First-principles data

CaCu2SiSeS3 (space group Cm), (110) surface / DFT-r2SCAN / γ_surf: 0.44 J m-2
Sr2O(CN2) (space group Ibam) / rev-vdW-DF2 / enthalpy of formation: -1.55 eV atom⁻¹
PaAs2 (space group P4/nmm) / rev-vdW-DF2 / enthalpy of formation: -0.95 eV atom⁻¹
two-layer pseudowollastonite (CaSiO3) / DFT-HSE06 / volume: 13.3 Å³ per atom; vs experiment: volume 13.27 Å³/atom (diffraction)
K3Sb (space group P63/mmc) / phonons at Γ and the response to a field (r2SCAN+rVV10) / static dielectric constant used in AMSET: 10.8 / effective polar optical phonon energy: 13 meV
TlIn2GaSe4 (space group I222) / r2SCAN+rVV10 / volume: 26.6 Å³ per atom
HfTi2N2 (space group Immm) / r2SCAN+DMFT at 600 K with no U on the anions, paramagnetic, from the conductivity under 0.5 eV / DMFT plasma frequency from the optical conductivity below 0.5 eV: 4.19 eV
BiTeSe3(31-1) surface (space group P21/m) / r2SCAN+rVV10 (remark: perhaps lowered by a distortion) / γ_surf: 0.22 J m-2